CsHgSe₃Y (space group Cmcm); r²SCAN; phononic thermal conductivity κph parallel to the crystallographic a axis at 300 K from the BTE at the r2SCAN level 1.29 W m-1 K-1; BTE-calculated b-direction phonon thermal conductivity κph at 300 K in r2SCAN 0.37 W m-1 K-1; κph ∥ c (300 K, BTE, r2SCAN) 0.90 W m-1 K-1; phonon mean-free-path at a normalised accumulated thermal conductivity of 0.5 at 300 K (Peierls–Boltzmann equation, r²SCAN) 6.6 nm; Tr(κL)/3 of the isotopically pure material at 300 K (BTE, r2SCAN functional) 0.86 W m-1 K-1; τ_4ph⁻¹/τ_tot⁻¹ for heat-carrying modes (r2SCAN-BTE, T = 300 K) 17.3 %
Ga₂P₄SnZn (space group I4̄2m); r²SCAN; phononic thermal conductivity κph parallel to the crystallographic a axis at 300 K from the BTE at the r2SCAN level 51.65 W m-1 K-1; BTE-calculated b-direction phonon thermal conductivity κph at 300 K in r2SCAN 51.65 W m-1 K-1; κph ∥ c (300 K, BTE, r2SCAN) 48.95 W m-1 K-1; phonon mean-free-path at a normalised accumulated thermal conductivity of 0.5 at 300 K (Peierls–Boltzmann equation, r²SCAN) 554.7 nm; Tr(κL)/3 of the isotopically pure material at 300 K (BTE, r2SCAN functional) 57.94 W m-1 K-1; τ_4ph⁻¹/τ_tot⁻¹ for heat-carrying modes (r2SCAN-BTE, T = 300 K) 13.1 %
CuInSnS4 (space group Imma); r2SCAN+rVV10; phononic thermal conductivity κph parallel to the crystallographic a axis at 300 K from the BTE at the r2SCAN level 5.47 W m-1 K-1; BTE-calculated b-direction phonon thermal conductivity κph at 300 K in r2SCAN 4.32 W m-1 K-1; κph ∥ c (300 K, BTE, r2SCAN) 5.14 W m-1 K-1; phonon mean-free-path at a normalised accumulated thermal conductivity of 0.5 at 300 K (Peierls–Boltzmann equation, r²SCAN) 98.9 nm; Tr(κL)/3 of the isotopically pure material at 300 K (BTE, r2SCAN functional) 5.00 W m-1 K-1; τ_4ph⁻¹/τ_tot⁻¹ for heat-carrying modes (r2SCAN-BTE, T = 300 K) 10.5 %
GeNaO₄Tm (space group Pnma); r²SCAN; phononic thermal conductivity κph parallel to the crystallographic a axis at 300 K from the BTE at the r2SCAN level 4.22 W m-1 K-1; BTE-calculated b-direction phonon thermal conductivity κph at 300 K in r2SCAN 6.48 W m-1 K-1; κph ∥ c (300 K, BTE, r2SCAN) 4.76 W m-1 K-1; phonon mean-free-path at a normalised accumulated thermal conductivity of 0.5 at 300 K (Peierls–Boltzmann equation, r²SCAN) 42.5 nm; Tr(κL)/3 of the isotopically pure material at 300 K (BTE, r2SCAN functional) 5.20 W m-1 K-1; τ_4ph⁻¹/τ_tot⁻¹ for heat-carrying modes (r2SCAN-BTE, T = 300 K) 4.7 %
HfS₆Zr (space group Pm); r2SCAN+rVV10; phononic thermal conductivity κph parallel to the crystallographic a axis at 300 K from the BTE at the r2SCAN level 10.36 W m-1 K-1; BTE-calculated b-direction phonon thermal conductivity κph at 300 K in r2SCAN 21.58 W m-1 K-1; κph ∥ c (300 K, BTE, r2SCAN) 1.79 W m-1 K-1; phonon mean-free-path at a normalised accumulated thermal conductivity of 0.5 at 300 K (Peierls–Boltzmann equation, r²SCAN) 75.0 nm; Tr(κL)/3 of the isotopically pure material at 300 K (BTE, r2SCAN functional) 11.33 W m-1 K-1; τ_4ph⁻¹/τ_tot⁻¹ for heat-carrying modes (r2SCAN-BTE, T = 300 K) 8.8 %
ilmenite-type NaNbO₃; r2SCAN+rVV10; phononic thermal conductivity κph parallel to the crystallographic a axis at 300 K from the BTE at the r2SCAN level 6.75 W m-1 K-1; BTE-calculated b-direction phonon thermal conductivity κph at 300 K in r2SCAN 6.75 W m-1 K-1; κph ∥ c (300 K, BTE, r2SCAN) 3.32 W m-1 K-1; phonon mean-free-path at a normalised accumulated thermal conductivity of 0.5 at 300 K (Peierls–Boltzmann equation, r²SCAN) 26.1 nm; Tr(κL)/3 of the isotopically pure material at 300 K (BTE, r2SCAN functional) 5.61 W m-1 K-1; τ_4ph⁻¹/τ_tot⁻¹ for heat-carrying modes (r2SCAN-BTE, T = 300 K) 6.9 %
AlBa₂LiSi₂ (space group Ibam); r2SCAN+rVV10 (remark: without scattering by electrons; metallic, and in good metals electrons carry most of the heat; the lattice part leaves out scattering by electrons, so may be too high); phononic thermal conductivity κph parallel to the crystallographic a axis at 300 K from the BTE at the r2SCAN level 4.46 W m-1 K-1; BTE-calculated b-direction phonon thermal conductivity κph at 300 K in r2SCAN 2.43 W m-1 K-1; κph ∥ c (300 K, BTE, r2SCAN) 4.90 W m-1 K-1; Tr(κL)/3 of the isotopically pure material at 300 K (BTE, r2SCAN functional) 3.97 W m-1 K-1; largest eigenvalue of κ_lat (r2SCAN, phonon BTE, T = 300 K) 4.90 W m-1 K-1
Al₄O₇Sr (space group C2/c); r²SCAN; phononic thermal conductivity κph parallel to the crystallographic a axis at 300 K from the BTE at the r2SCAN level 7.23 W m-1 K-1; BTE-calculated b-direction phonon thermal conductivity κph at 300 K in r2SCAN 7.04 W m-1 K-1; κph ∥ c (300 K, BTE, r2SCAN) 10.85 W m-1 K-1; phonon mean-free-path at a normalised accumulated thermal conductivity of 0.5 at 300 K (Peierls–Boltzmann equation, r²SCAN) 52.7 nm; Tr(κL)/3 of the isotopically pure material at 300 K (BTE, r2SCAN functional) 8.44 W m-1 K-1; τ_4ph⁻¹/τ_tot⁻¹ for heat-carrying modes (r2SCAN-BTE, T = 300 K) 5.0 %
Ge₂O₇Sr₃ (space group I4/mmm); r²SCAN; phononic thermal conductivity κph parallel to the crystallographic a axis at 300 K from the BTE at the r2SCAN level 9.10 W m-1 K-1; BTE-calculated b-direction phonon thermal conductivity κph at 300 K in r2SCAN 9.10 W m-1 K-1; κph ∥ c (300 K, BTE, r2SCAN) 5.18 W m-1 K-1; phonon mean-free-path at a normalised accumulated thermal conductivity of 0.5 at 300 K (Peierls–Boltzmann equation, r²SCAN) 32.0 nm; Tr(κL)/3 of the isotopically pure material at 300 K (BTE, r2SCAN functional) 7.83 W m-1 K-1; τ_4ph⁻¹/τ_tot⁻¹ for heat-carrying modes (r2SCAN-BTE, T = 300 K) 5.9 %
HoGaO3 (space group Pnma); r²SCAN; phononic thermal conductivity κph parallel to the crystallographic a axis at 300 K from the BTE at the r2SCAN level 6.68 W m-1 K-1; BTE-calculated b-direction phonon thermal conductivity κph at 300 K in r2SCAN 7.04 W m-1 K-1; κph ∥ c (300 K, BTE, r2SCAN) 7.22 W m-1 K-1; phonon mean-free-path at a normalised accumulated thermal conductivity of 0.5 at 300 K (Peierls–Boltzmann equation, r²SCAN) 52.9 nm; Tr(κL)/3 of the isotopically pure material at 300 K (BTE, r2SCAN functional) 7.01 W m-1 K-1; τ_4ph⁻¹/τ_tot⁻¹ for heat-carrying modes (r2SCAN-BTE, T = 300 K) 7.0 %
As₂CaGa₂ (space group P2/m); r²SCAN; phononic thermal conductivity κph parallel to the crystallographic a axis at 300 K from the BTE at the r2SCAN level 3.96 W m-1 K-1; BTE-calculated b-direction phonon thermal conductivity κph at 300 K in r2SCAN 5.78 W m-1 K-1; κph ∥ c (300 K, BTE, r2SCAN) 3.74 W m-1 K-1; phonon mean-free-path at a normalised accumulated thermal conductivity of 0.5 at 300 K (Peierls–Boltzmann equation, r²SCAN) 37.1 nm; Tr(κL)/3 of the isotopically pure material at 300 K (BTE, r2SCAN functional) 4.56 W m-1 K-1; τ_4ph⁻¹/τ_tot⁻¹ for heat-carrying modes (r2SCAN-BTE, T = 300 K) 5.3 %
AsInTeZn (space group R3m); r2SCAN+rVV10; phononic thermal conductivity κph parallel to the crystallographic a axis at 300 K from the BTE at the r2SCAN level 13.14 W m-1 K-1; BTE-calculated b-direction phonon thermal conductivity κph at 300 K in r2SCAN 13.14 W m-1 K-1; κph ∥ c (300 K, BTE, r2SCAN) 10.56 W m-1 K-1; phonon mean-free-path at a normalised accumulated thermal conductivity of 0.5 at 300 K (Peierls–Boltzmann equation, r²SCAN) 201.3 nm; Tr(κL)/3 of the isotopically pure material at 300 K (BTE, r2SCAN functional) 12.47 W m-1 K-1; τ_4ph⁻¹/τ_tot⁻¹ for heat-carrying modes (r2SCAN-BTE, T = 300 K) 15.0 %
Ge₂O₆Zr (space group P3̄1m); r²SCAN; phononic thermal conductivity κph parallel to the crystallographic a axis at 300 K from the BTE at the r2SCAN level 17.74 W m-1 K-1; BTE-calculated b-direction phonon thermal conductivity κph at 300 K in r2SCAN 17.74 W m-1 K-1; κph ∥ c (300 K, BTE, r2SCAN) 15.90 W m-1 K-1; phonon mean-free-path at a normalised accumulated thermal conductivity of 0.5 at 300 K (Peierls–Boltzmann equation, r²SCAN) 53.9 nm; Tr(κL)/3 of the isotopically pure material at 300 K (BTE, r2SCAN functional) 17.55 W m-1 K-1; τ_4ph⁻¹/τ_tot⁻¹ for heat-carrying modes (r2SCAN-BTE, T = 300 K) 2.3 %
Cu2CdGeTe2S2 (space group C2); r²SCAN; phononic thermal conductivity κph parallel to the crystallographic a axis at 300 K from the BTE at the r2SCAN level 3.75 W m-1 K-1; BTE-calculated b-direction phonon thermal conductivity κph at 300 K in r2SCAN 3.87 W m-1 K-1; κph ∥ c (300 K, BTE, r2SCAN) 3.84 W m-1 K-1; phonon mean-free-path at a normalised accumulated thermal conductivity of 0.5 at 300 K (Peierls–Boltzmann equation, r²SCAN) 122.7 nm; Tr(κL)/3 of the isotopically pure material at 300 K (BTE, r2SCAN functional) 3.79 W m-1 K-1; τ_4ph⁻¹/τ_tot⁻¹ for heat-carrying modes (r2SCAN-BTE, T = 300 K) 13.0 %
CaGeTe₂ (space group Pm); r2SCAN+rVV10; phononic thermal conductivity κph parallel to the crystallographic a axis at 300 K from the BTE at the r2SCAN level 3.71 W m-1 K-1; BTE-calculated b-direction phonon thermal conductivity κph at 300 K in r2SCAN 5.27 W m-1 K-1; κph ∥ c (300 K, BTE, r2SCAN) 2.94 W m-1 K-1; phonon mean-free-path at a normalised accumulated thermal conductivity of 0.5 at 300 K (Peierls–Boltzmann equation, r²SCAN) 16.3 nm; Tr(κL)/3 of the isotopically pure material at 300 K (BTE, r2SCAN functional) 4.08 W m-1 K-1; τ_4ph⁻¹/τ_tot⁻¹ for heat-carrying modes (r2SCAN-BTE, T = 300 K) 13.8 %
P₂S₆SbTl (space group P2₁); r2SCAN+rVV10; phononic thermal conductivity κph parallel to the crystallographic a axis at 300 K from the BTE at the r2SCAN level 0.59 W m-1 K-1; BTE-calculated b-direction phonon thermal conductivity κph at 300 K in r2SCAN 0.51 W m-1 K-1; κph ∥ c (300 K, BTE, r2SCAN) 0.58 W m-1 K-1; phonon mean-free-path at a normalised accumulated thermal conductivity of 0.5 at 300 K (Peierls–Boltzmann equation, r²SCAN) 30.7 nm; Tr(κL)/3 of the isotopically pure material at 300 K (BTE, r2SCAN functional) 0.56 W m-1 K-1; τ_4ph⁻¹/τ_tot⁻¹ for heat-carrying modes (r2SCAN-BTE, T = 300 K) 14.5 %
HfSnTe₄ (space group Cmc2₁); r2SCAN+rVV10; phononic thermal conductivity κph parallel to the crystallographic a axis at 300 K from the BTE at the r2SCAN level 4.58 W m-1 K-1; BTE-calculated b-direction phonon thermal conductivity κph at 300 K in r2SCAN 0.73 W m-1 K-1; κph ∥ c (300 K, BTE, r2SCAN) 1.59 W m-1 K-1; phonon mean-free-path at a normalised accumulated thermal conductivity of 0.5 at 300 K (Peierls–Boltzmann equation, r²SCAN) 37.1 nm; Tr(κL)/3 of the isotopically pure material at 300 K (BTE, r2SCAN functional) 2.32 W m-1 K-1; τ_4ph⁻¹/τ_tot⁻¹ for heat-carrying modes (r2SCAN-BTE, T = 300 K) 4.8 %
Cu₂Ga₂S₃Se (space group C2); r²SCAN; phononic thermal conductivity κph parallel to the crystallographic a axis at 300 K from the BTE at the r2SCAN level 9.81 W m-1 K-1; BTE-calculated b-direction phonon thermal conductivity κph at 300 K in r2SCAN 8.55 W m-1 K-1; κph ∥ c (300 K, BTE, r2SCAN) 9.23 W m-1 K-1; phonon mean-free-path at a normalised accumulated thermal conductivity of 0.5 at 300 K (Peierls–Boltzmann equation, r²SCAN) 190.1 nm; Tr(κL)/3 of the isotopically pure material at 300 K (BTE, r2SCAN functional) 9.28 W m-1 K-1; τ_4ph⁻¹/τ_tot⁻¹ for heat-carrying modes (r2SCAN-BTE, T = 300 K) 12.5 %
scheelite-type BaWO4 (space group I41/a); r²SCAN; phononic thermal conductivity κph parallel to the crystallographic a axis at 300 K from the BTE at the r2SCAN level 2.63 W m-1 K-1; BTE-calculated b-direction phonon thermal conductivity κph at 300 K in r2SCAN 2.63 W m-1 K-1; κph ∥ c (300 K, BTE, r2SCAN) 2.22 W m-1 K-1; phonon mean-free-path at a normalised accumulated thermal conductivity of 0.5 at 300 K (Peierls–Boltzmann equation, r²SCAN) 20.3 nm; Tr(κL)/3 of the isotopically pure material at 300 K (BTE, r2SCAN functional) 2.50 W m-1 K-1; τ_4ph⁻¹/τ_tot⁻¹ for heat-carrying modes (r2SCAN-BTE, T = 300 K) 9.6 %; vs experiment: thermal conductivity 2.324 W/(m K) (single crystal, in the basal plane, 323.15 K, laser flash diffusivity with measured specific heat and density), thermal conductivity 2.26 W/(m K) (along c, at 323 K, by the laser flash method, on a single crystal)
AsCdInS (space group R3m); r2SCAN+rVV10; phononic thermal conductivity κph parallel to the crystallographic a axis at 300 K from the BTE at the r2SCAN level 12.83 W m-1 K-1; BTE-calculated b-direction phonon thermal conductivity κph at 300 K in r2SCAN 12.83 W m-1 K-1; κph ∥ c (300 K, BTE, r2SCAN) 12.86 W m-1 K-1; phonon mean-free-path at a normalised accumulated thermal conductivity of 0.5 at 300 K (Peierls–Boltzmann equation, r²SCAN) 191.8 nm; Tr(κL)/3 of the isotopically pure material at 300 K (BTE, r2SCAN functional) 13.10 W m-1 K-1; τ_4ph⁻¹/τ_tot⁻¹ for heat-carrying modes (r2SCAN-BTE, T = 300 K) 29.7 %
hexagonal LiSbZn (space group P6₃mc); r²SCAN; phononic thermal conductivity κph parallel to the crystallographic a axis at 300 K from the BTE at the r2SCAN level 1.98 W m-1 K-1; BTE-calculated b-direction phonon thermal conductivity κph at 300 K in r2SCAN 1.98 W m-1 K-1; κph ∥ c (300 K, BTE, r2SCAN) 2.37 W m-1 K-1; phonon mean-free-path at a normalised accumulated thermal conductivity of 0.5 at 300 K (Peierls–Boltzmann equation, r²SCAN) 10.5 nm; Tr(κL)/3 of the isotopically pure material at 300 K (BTE, r2SCAN functional) 2.12 W m-1 K-1; τ_4ph⁻¹/τ_tot⁻¹ for heat-carrying modes (r2SCAN-BTE, T = 300 K) 18.0 %
BCa₃O₃P (space group P6₃/mmc); r2SCAN+rVV10; phononic thermal conductivity κph parallel to the crystallographic a axis at 300 K from the BTE at the r2SCAN level 3.62 W m-1 K-1; BTE-calculated b-direction phonon thermal conductivity κph at 300 K in r2SCAN 3.62 W m-1 K-1; κph ∥ c (300 K, BTE, r2SCAN) 4.10 W m-1 K-1; phonon mean-free-path at a normalised accumulated thermal conductivity of 0.5 at 300 K (Peierls–Boltzmann equation, r²SCAN) 15.8 nm; Tr(κL)/3 of the isotopically pure material at 300 K (BTE, r2SCAN functional) 3.85 W m-1 K-1; τ_4ph⁻¹/τ_tot⁻¹ for heat-carrying modes (r2SCAN-BTE, T = 300 K) 10.4 %
CuLuO₂ (space group P6₃/mmc); r²SCAN; phononic thermal conductivity κph parallel to the crystallographic a axis at 300 K from the BTE at the r2SCAN level 19.88 W m-1 K-1; BTE-calculated b-direction phonon thermal conductivity κph at 300 K in r2SCAN 19.88 W m-1 K-1; κph ∥ c (300 K, BTE, r2SCAN) 21.40 W m-1 K-1; phonon mean-free-path at a normalised accumulated thermal conductivity of 0.5 at 300 K (Peierls–Boltzmann equation, r²SCAN) 175.7 nm; Tr(κL)/3 of the isotopically pure material at 300 K (BTE, r2SCAN functional) 20.61 W m-1 K-1; τ_4ph⁻¹/τ_tot⁻¹ for heat-carrying modes (r2SCAN-BTE, T = 300 K) 12.6 %
Lu₂S₂Se (space group Immm); r2SCAN+rVV10; phononic thermal conductivity κph parallel to the crystallographic a axis at 300 K from the BTE at the r2SCAN level 8.66 W m-1 K-1; BTE-calculated b-direction phonon thermal conductivity κph at 300 K in r2SCAN 7.84 W m-1 K-1; κph ∥ c (300 K, BTE, r2SCAN) 4.84 W m-1 K-1; phonon mean-free-path at a normalised accumulated thermal conductivity of 0.5 at 300 K (Peierls–Boltzmann equation, r²SCAN) 79.3 nm; Tr(κL)/3 of the isotopically pure material at 300 K (BTE, r2SCAN functional) 7.16 W m-1 K-1; τ_4ph⁻¹/τ_tot⁻¹ for heat-carrying modes (r2SCAN-BTE, T = 300 K) 13.2 %
Cu3AsTe4 (space group I-42m); r²SCAN (remark: without scattering by electrons; metallic, and in good metals electrons carry most of the heat; the lattice part leaves out scattering by electrons, so may be too high); phononic thermal conductivity κph parallel to the crystallographic a axis at 300 K from the BTE at the r2SCAN level 6.55 W m-1 K-1; BTE-calculated b-direction phonon thermal conductivity κph at 300 K in r2SCAN 6.55 W m-1 K-1; κph ∥ c (300 K, BTE, r2SCAN) 5.20 W m-1 K-1; Tr(κL)/3 of the isotopically pure material at 300 K (BTE, r2SCAN functional) 6.20 W m-1 K-1; largest eigenvalue of κ_lat (r2SCAN, phonon BTE, T = 300 K) 6.55 W m-1 K-1; vs experiment: Cu3AsTe4 (phase not stated): thermal conductivity 5.9 W/(m K) (300 K)
Ba₆S₈Zr (space group Fm3̄m); r²SCAN; phononic thermal conductivity κph parallel to the crystallographic a axis at 300 K from the BTE at the r2SCAN level 2.42 W m-1 K-1; BTE-calculated b-direction phonon thermal conductivity κph at 300 K in r2SCAN 2.42 W m-1 K-1; κph ∥ c (300 K, BTE, r2SCAN) 2.42 W m-1 K-1; phonon mean-free-path at a normalised accumulated thermal conductivity of 0.5 at 300 K (Peierls–Boltzmann equation, r²SCAN) 85.6 nm; Tr(κL)/3 of the isotopically pure material at 300 K (BTE, r2SCAN functional) 2.42 W m-1 K-1; τ_4ph⁻¹/τ_tot⁻¹ for heat-carrying modes (r2SCAN-BTE, T = 300 K) 5.0 %
Zn4TeS3 (space group Pmn21); r2SCAN+rVV10; phononic thermal conductivity κph parallel to the crystallographic a axis at 300 K from the BTE at the r2SCAN level 16.47 W m-1 K-1; BTE-calculated b-direction phonon thermal conductivity κph at 300 K in r2SCAN 14.62 W m-1 K-1; κph ∥ c (300 K, BTE, r2SCAN) 17.49 W m-1 K-1; phonon mean-free-path at a normalised accumulated thermal conductivity of 0.5 at 300 K (Peierls–Boltzmann equation, r²SCAN) 278.8 nm; Tr(κL)/3 of the isotopically pure material at 300 K (BTE, r2SCAN functional) 17.38 W m-1 K-1; τ_4ph⁻¹/τ_tot⁻¹ for heat-carrying modes (r2SCAN-BTE, T = 300 K) 18.6 %
B₂InO₆Sc (space group R3̄); r²SCAN; phononic thermal conductivity κph parallel to the crystallographic a axis at 300 K from the BTE at the r2SCAN level 14.70 W m-1 K-1; BTE-calculated b-direction phonon thermal conductivity κph at 300 K in r2SCAN 14.70 W m-1 K-1; κph ∥ c (300 K, BTE, r2SCAN) 12.65 W m-1 K-1; phonon mean-free-path at a normalised accumulated thermal conductivity of 0.5 at 300 K (Peierls–Boltzmann equation, r²SCAN) 56.7 nm; Tr(κL)/3 of the isotopically pure material at 300 K (BTE, r2SCAN functional) 14.18 W m-1 K-1; τ_4ph⁻¹/τ_tot⁻¹ for heat-carrying modes (r2SCAN-BTE, T = 300 K) 3.6 %
ScAlO3 perovskite (space group Pnma); r²SCAN; phononic thermal conductivity κph parallel to the crystallographic a axis at 300 K from the BTE at the r2SCAN level 13.12 W m-1 K-1; BTE-calculated b-direction phonon thermal conductivity κph at 300 K in r2SCAN 11.95 W m-1 K-1; κph ∥ c (300 K, BTE, r2SCAN) 11.32 W m-1 K-1; phonon mean-free-path at a normalised accumulated thermal conductivity of 0.5 at 300 K (Peierls–Boltzmann equation, r²SCAN) 42.7 nm; Tr(κL)/3 of the isotopically pure material at 300 K (BTE, r2SCAN functional) 12.16 W m-1 K-1; τ_4ph⁻¹/τ_tot⁻¹ for heat-carrying modes (r2SCAN-BTE, T = 300 K) 7.0 %
GeTe₄Zr (space group Cmc2₁); r2SCAN+D4; phononic thermal conductivity κph parallel to the crystallographic a axis at 300 K from the BTE at the r2SCAN level 7.61 W m-1 K-1; BTE-calculated b-direction phonon thermal conductivity κph at 300 K in r2SCAN 0.83 W m-1 K-1; κph ∥ c (300 K, BTE, r2SCAN) 2.64 W m-1 K-1; τ_4ph⁻¹/τ_tot⁻¹ for heat-carrying modes (r2SCAN-BTE, T = 300 K) 4.9 %; phonon mean-free-path at a normalised accumulated thermal conductivity of 0.5 at 300 K (Peierls–Boltzmann equation, r²SCAN) 51.1 nm; Tr(κL)/3 of the isotopically pure material at 300 K (BTE, r2SCAN functional) 3.77 W m-1 K-1
LiLa2OsO6 (space group P21/c); r²SCAN (remark: without scattering by spins); phononic thermal conductivity κph parallel to the crystallographic a axis at 300 K from the BTE at the r2SCAN level 3.47 W m-1 K-1; BTE-calculated b-direction phonon thermal conductivity κph at 300 K in r2SCAN 2.40 W m-1 K-1; κph ∥ c (300 K, BTE, r2SCAN) 3.60 W m-1 K-1; Tr(κL)/3 of the isotopically pure material at 300 K (BTE, r2SCAN functional) 3.27 W m-1 K-1; largest eigenvalue of κ_lat (r2SCAN, phonon BTE, T = 300 K) 4.00 W m-1 K-1
GeSe₂ (space group Fdd2); r²SCAN; phononic thermal conductivity κph parallel to the crystallographic a axis at 300 K from the BTE at the r2SCAN level 0.56 W m-1 K-1; BTE-calculated b-direction phonon thermal conductivity κph at 300 K in r2SCAN 0.46 W m-1 K-1; κph ∥ c (300 K, BTE, r2SCAN) 0.25 W m-1 K-1; phonon mean-free-path at a normalised accumulated thermal conductivity of 0.5 at 300 K (Peierls–Boltzmann equation, r²SCAN) 3.8 nm; Tr(κL)/3 of the isotopically pure material at 300 K (BTE, r2SCAN functional) 0.43 W m-1 K-1; τ_4ph⁻¹/τ_tot⁻¹ for heat-carrying modes (r2SCAN-BTE, T = 300 K) 30.7 %